{"compound": "rhombohedral Cu3Se2", "space_group": "R32, No. 155", "experiment": "Cu3Se2 (umangite, P-421m): density 6.604 g/cm³ (X-ray density)", "method": "DFT (r2SCAN)", "a [Å]": 6.264, "lattice constant c [Å]": 7.421, "ρ [g cm⁻³]": 6.887, "⟨d_NN⟩ [Å]": 2.458, "shortest Cu nearest-neighbour distance [Å]": 2.458, "distance from copper to the furthest atom in its first coordination sphere [Å]": 2.672}
{"compound": "monoclinic Ti3Si5Ge", "space_group": "C2, No. 5", "system": "-1.5% uniaxial strain along [100]", "method": "DFT (r2SCAN)", "a [Å]": 4.670, "unit cell dimension b [Å]": 8.237, "lattice constant c [Å]": 6.607, "ρ [g cm⁻³]": 4.661, "⟨d_NN⟩ [Å]": 2.564, "shortest Si nearest-neighbour distance [Å]": 2.539}
{"compound": "pyrochlore bismuth iridate", "system": "+0.75% biaxial strain in the (111) plane", "experiment": "unstrained Bi2Ir2O7 (cubic pyrochlore, Fd-3m): a = 10.311 Å (single crystal, 90 K, single-crystal X-ray diffraction)", "method": "DFT (r2SCAN)", "a [Å]": 10.39, "ρ [g cm⁻³]": 10.83, "⟨d_NN⟩ [Å]": 2.081, "shortest Ir nearest-neighbour distance [Å]": 2.012, "distance from iridium to the furthest atom in its first coordination sphere [Å]": 2.028, "strain perpendicular to the (111) plane [%]": -0.659}
{"compound": "rhombohedral Zn2CdMgS4", "space_group": "R3m, No. 160", "system": "+0.75% biaxial strain in the (0001) plane", "method": "DFT (r2SCAN)", "a [Å]": 3.967, "lattice constant c [Å]": 38.64, "ρ [g cm⁻³]": 3.744, "⟨d_NN⟩ [Å]": 2.381, "shortest Zn nearest-neighbour distance [Å]": 2.327, "distance from zinc to the furthest atom in its first coordination sphere [Å]": 2.398}
{"compound": "monoclinic SnCd4SiO8", "space_group": "P2/m, No. 10", "system": "at 4.5 GPa", "method": "DFT (r2SCAN)", "a [Å]": 5.522, "unit cell dimension b [Å]": 3.048, "lattice constant c [Å]": 9.650, "ρ [g cm⁻³]": 7.409, "⟨d_NN⟩ [Å]": 2.022, "shortest Sn nearest-neighbour distance [Å]": 2.047}
{"compound": "tetragonal Ru4WTi5", "space_group": "P4/mmm, No. 123", "system": "at 4 GPa", "method": "DFT (r2SCAN)", "a [Å]": 3.060, "lattice constant c [Å]": 15.50, "ρ [g cm⁻³]": 9.468, "⟨d_NN⟩ [Å]": 2.650, "shortest W nearest-neighbour distance [Å]": 2.710, "distance from tungsten to the furthest atom in its first coordination sphere [Å]": 3.185}
{"compound": "rhombohedral Co3AsO8", "space_group": "R-3m, No. 166", "method": "DFT (r2SCAN)", "a [Å]": 5.596, "lattice constant c [Å]": 13.70, "ρ [g cm⁻³]": 5.092, "⟨d_NN⟩ [Å]": 1.850, "shortest O nearest-neighbour distance [Å]": 1.841, "distance from oxygen to the furthest atom in its first coordination sphere [Å]": 1.898}
{"compound": "rhombohedral Pb3Mg2S3Se2", "space_group": "R-3m, No. 166", "method": "DFT (r2SCAN)", "a [Å]": 4.051, "lattice constant c [Å]": 50.83, "ρ [g cm⁻³]": 6.375, "⟨d_NN⟩ [Å]": 2.820}
{"compound": "hexagonal Mo3TaSe8", "space_group": "P-6m2, No. 187", "system": "+1.6% biaxial strain in the (0001) plane", "method": "r2SCAN+D3(BJ)", "a [Å]": 3.396, "lattice constant c [Å]": 25.73, "ρ [g cm⁻³]": 7.112, "⟨d_NN⟩ [Å]": 2.555, "shortest Ta nearest-neighbour distance [Å]": 2.581, "distance from tantalum to the furthest atom in its first coordination sphere [Å]": 2.581}
{"compound": "orthorhombic K4Au2PBi", "space_group": "Amm2, No. 38", "system": "+1% uniaxial strain along [100]", "method": "hybrid DFT (HSE06)", "a [Å]": 6.729, "unit cell dimension b [Å]": 10.35, "lattice constant c [Å]": 7.577, "ρ [g cm⁻³]": 4.973, "⟨d_NN⟩ [Å]": 2.953, "shortest K nearest-neighbour distance [Å]": 3.423}
{"compound": "NiAg8In5", "space_group": "Amm2", "method": "DFT (r2SCAN)", "a [Å]": 4.603, "unit cell dimension b [Å]": 3.110, "lattice constant c [Å]": 36.34, "ρ [g cm⁻³]": 9.547, "⟨d_NN⟩ [Å]": 2.856, "shortest Ni nearest-neighbour distance [Å]": 2.843}
{"compound": "Ga4Al2P3As3", "space_group": "Pm", "system": "+1.2% uniaxial strain along [100]", "method": "DFT (r2SCAN)", "a [Å]": 6.894, "unit cell dimension b [Å]": 3.923, "lattice constant c [Å]": 9.615, "ρ [g cm⁻³]": 4.154, "⟨d_NN⟩ [Å]": 2.396, "shortest As nearest-neighbour distance [Å]": 2.430}
{"compound": "tetragonal Sn6Cu3La2", "space_group": "I4mm, No. 107", "method": "DFT (r2SCAN)", "a [Å]": 4.506, "lattice constant c [Å]": 26.00, "ρ [g cm⁻³]": 7.429, "⟨d_NN⟩ [Å]": 2.778}
{"compound": "trigonal Ga2Co3Mn", "space_group": "P-3m1, No. 164", "system": "+1.2% uniaxial strain along [1-100]", "method": "DFT (r2SCAN)", "a [Å]": 4.058, "lattice constant c [Å]": 9.882, "ρ [g cm⁻³]": 8.827, "⟨d_NN⟩ [Å]": 2.431, "shortest Co nearest-neighbour distance [Å]": 2.404, "distance from cobalt to the furthest atom in its first coordination sphere [Å]": 2.881}
{"compound": "Ta6Mo", "space_group": "I4/mmm", "system": "-4.5% biaxial strain in the (110) plane", "method": "DFT (r2SCAN)", "a [Å]": 3.285, "lattice constant c [Å]": 22.18, "ρ [g cm⁻³]": 16.47, "⟨d_NN⟩ [Å]": 2.702, "shortest Mo nearest-neighbour distance [Å]": 2.680, "distance from molybdenum to the furthest atom in its first coordination sphere [Å]": 2.870}
{"compound": "triclinic C30H32N2O2", "space_group": "P-1, No. 2", "system": "at 3 GPa", "method": "r2SCAN+D3(BJ)", "a [Å]": 7.093, "lattice constant c [Å]": 9.483, "ρ [g cm⁻³]": 1.554, "⟨d_NN⟩ [Å]": 1.147, "shortest H nearest-neighbour distance [Å]": 1.079, "distance from hydrogen to the furthest atom in its first coordination sphere [Å]": 1.094}